{"formula": "ZnKP", "sg": "P6_3/mmc, no. 194", "xc": "r2SCAN", "lattice constant a [Å]": 4.060, "lattice constant c [Å]": 10.16, "density [g/cm³]": 3.102, "mean distance to the nearest neighbour [Å]": 2.715, "experiment": "a = 4.09, c = 10.14 Å (diffraction)"}
{"formula": "Al2PSb", "sg": "P3m1", "xc": "PET-MAD-S 1.6 (machine-learned potential)", "volume [Å³ per atom]": 24.8}
{"formula": "In2AlAs2Sb", "sg": "I-4m2", "case": "on the lattice of In2GaAs2Sb", "xc": "r2SCAN", "mean distance to the nearest neighbour [Å]": 2.609, "mean distance from the Al site to its 4 nearest neighbours [Å]": 2.517}
{"formula": "AlGa2P3", "sg": "I-4m2, no. 119", "xc": "HSE06@PBE", "computed smallest direct gap [eV]": 2.506}
{"formula": "Al4As3Sb", "sg": "P3m1, no. 156", "xc": "PET-OMAD-S (machine-learned potential)", "remark": "without LO-TO splitting", "top optical phonon [cm⁻¹]": 358}
{"formula": "NiAs-type CuSn", "sg": "P6_3/mmc, no. 194", "case": "under 4 GPa", "xc": "vdW-DF-cx", "lowest optical phonon at the zone centre (negative if imaginary) [cm⁻¹]": 126.8}
{"formula": "AuCu3-type Pt3Lu", "xc": "PBEsol", "remark": "doubtful", "mean Fermi velocity [10⁵ m/s]": 3.967}
{"formula": "α-magnesium bismuthide", "xc": "r2SCAN+D3(BJ)", "computed band gap [eV]": 0.35, "experiment": "Mg3Bi2 (amorphous): optical gap = 0.42 eV (film, annealed at 200 K, 40.4 at.% Bi, optical absorption)"}
{"formula": "AuScGe", "sg": "P6_3mc, no. 186", "case": "(0001)-plane biaxial strain: -0.5%", "xc": "PBEsol", "volume [Å³ per atom]": 18.1, "experiment": "unstrained AuScGe (P63mc): volume = 18.34 Å³/atom (diffraction)"}
{"formula": "B4 zinc oxide", "case": "(0001)-plane biaxial strain: -0.8%", "xc": "GLLB-SC", "mean electron mass [electron masses]": 0.23, "experiment": "unstrained ZnO (hexagonal, P63mc): electron mass = 0.27 m_e (300 K)"}
{"formula": "α-titanium", "case": "(0001)-plane biaxial strain: -0.8%", "xc": "AM05", "density of states within about 0.2 eV of the Fermi level [states/eV per atom]": 1.077, "mean Fermi velocity [10⁵ m/s]": 2.728, "Drude plasma energy (mean over directions) [eV]": 3.901, "Drude plasma energy (in the basal plane) [eV]": 3.826, "Drude plasma energy (along c) [eV]": 4.049, "resistivity times mean free path, ρλ (mean over directions) [10⁻¹⁶ Ω m²]": 11.39, "experiment": "unstrained Ti (P63/mmc): plasma energy = 2.52 eV (Drude fit by eye to infrared optical constants)"}
{"formula": "Nowotny–Juza lithium zinc arsenide", "case": "under 12 GPa", "xc": "HSE06@PBE", "computed band gap [eV]": 1.44, "experiment": "LiZnAs (F-43m) at ambient pressure: band gap = 1.51 eV (300 K, optical absorption edge)"}
{"formula": "hcp lanthanum", "case": "under 4 GPa", "xc": "MACE-MPA-0 (machine-learned potential)", "volume [Å³ per atom]": 32.7, "experiment": "La (Fm-3m) at ambient pressure: volume = 37.13 Å³/atom (diffraction)"}
{"formula": "CdPbSe2", "sg": "P-4m2", "xc": "WC", "mean electron mass [electron masses]": 0.29}
{"formula": "PtRuW2", "sg": "Pmm2, no. 25", "xc": "r2SCAN", "volume [Å³ per atom]": 15.0}
{"formula": "cadmium chloride", "sg": "R-3m, no. 166", "xc": "PBE+D3(BJ)", "computed smallest direct gap [eV]": 3.665, "experiment": "band gap = 6.4 eV (single crystal, near-normal-incidence reflectance)"}